triclinic indium copper gallium oxide (InCuGa2O4) (space group P-1, #2), N substitutional on O (site 2 of 4), site fraction 1/16
functional: PBEsol
remark: doubtful: it relaxed to a cell whose proportions differ from the given one's by over 8%
density of states within about 0.4 eV of the Fermi level: 0.123 states/eV per atom

orthorhombic ordered TaW2.5Mo0.5 (space group Pbam, #55), neutral vacancy on the W sublattice (site 2 of 3), supercell of 32 atoms
functional: optB88-vdW
density of states within about 0.4 eV of the Fermi level: 0.575 states/eV per atom

BaCoO3 (space group R-3m)
functional: PBEsol
density of states within about 0.4 eV of the Fermi level: 0.577 states/eV per atom
spin polarisation near the Fermi level: -63.12 %
largest spin moment on one atom: 0.797 μB
observed: BaCoO3 (hexagonal, chains of face-sharing CoO6 octahedra, P63/mmc): ordered moment 0.53 μB (for Co, neutron powder diffraction)

La2Au4AgGe3 (space group P-4m2), neutral Ag-on-Au antisite (site 3 of 3), 30-atom cell
functional: r²SCAN
density of states within about 0.4 eV of the Fermi level: 0.404 states/eV per atom